Formula & Symmetry & System & Theory & Theoretical band gap [eV] & experimental value \\
\hline
Ag2ZrCl6 & R-3 & ε_biax = +2% in the (0001) plane & HSE06+D3(BJ) & 4.09 & - \\
ZrPSe & Immm & - & HISS & 0.00 & - \\
Mg5ZnO6 & P-6m2 & +2% biaxial strain in the (11-20) plane & DFT-HSE06 & 4.33 & - \\
AlPt & Pmma & on the lattice of CoPt & DFT-PBEsol & 0.00 & unstrained AlPt (P213): band gap 0 eV (a metal, no gap) \\
delafossite PdCoO2 & R-3m & +0.8% biaxial strain in the (10-10) plane & PBEsol+DMFT & 0.00 & unstrained PdCoO2 (delafossite, R-3m): band gap 0 eV (metallic, no gap) \\
CsKNaSb & P-3m1 & -4.5% strain along the [11-20] axis, no transverse cell relaxation & DFT (LDA) & 0.61 & - \\
Ga7NAs6 & I-4m2 & - & DD-r2SCANH+SOC & 0.81 & - \\
TiPdSi & P-62m & - & SCAN+rVV10 & 0.00 & - \\